Simulation summary

Calculations on LiRuP3 in P63/mmc with DFT (r2SCAN) yield a cell volume per atom of 16 Å3/atom. Measurements on KSnSb (P63mc) find a volume of 35.89 Å³/atom (diffraction). With DFT (r2SCAN), we obtain for KSnSb in P63mc a cell volume per atom of 37 Å3/atom. With DFT (r2SCAN), we obtain for Ba2AcNbO6 in P21 a cell volume per atom of 17 Å3/atom. With r2SCAN+rVV10, we obtain for Na4AuSb2 in R-3m a cell volume per atom of 30 Å3/atom. Experiment gives CuCl (P63mc) a volume of 21.25 Å³/atom (diffraction). With r2SCAN+rVV10, we obtain for NaCl-type cuprous chloride a cell volume per atom of 16 Å3/atom. With DFT (r2SCAN), we obtain for K2PtCl6-type rubidium hafnium chloride a cell volume per atom of 29 Å3/atom. Calculations on CuBS2 in P3m1 with r2SCAN+rVV10 yield a cell volume per atom of 14 Å3/atom. With r2SCAN+D4, we obtain for C4HNBr3 in P-1 a cell volume per atom of 20 Å3/atom. With r2SCAN+rVV10, we obtain for GdMgNi3Pt in R3m a cell volume per atom of 15 Å3/atom. Calculations on RbMnP in P4/nmm with hybrid DFT (HSE06) yield a cell volume per atom of 26 Å3/atom. Experiment gives LiBO2 (P21/c) a volume of 9.26 Å³/atom (diffraction). With DFT (r2SCAN), we obtain for lithium metaborate (LiBO2) in P21 a cell volume per atom of 9 Å3/atom. Calculations on TlSbO2 in Imma with HSE06+D3 yield a cell volume per atom of 19 Å3/atom.